Simulation summary

monoclinic aluminum phosphate (Cc) by r2SCAN → volume 15.7 Å³ per atom; vs expt.: AlPO4 (P3121): volume = 12.89 Å³/atom (diffraction)
Mn22GaB6 (Imm2) by r2SCAN → volume 11.3 Å³ per atom
trigonal LiGa3GeBiSb (P3m1) by r²SCAN+D4 → volume 24.4 Å³ per atom
hexagonal YCu3O6 (P6/mmm) by r2SCAN → volume 13.8 Å³ per atom
monoclinic SrB2O3(OH)2 (P21/c) by r²SCAN+rVV10 → volume 8.7 Å³ per atom
tetragonal NaAlPo2 (I-42d) by r2SCAN → volume 37.0 Å³ per atom
rhombohedral Mn7F12 (R-3) by HSE06 → volume 15.0 Å³ per atom
tetragonal ZnNbF6 (P42/m) by r2SCAN → volume 14.0 Å³ per atom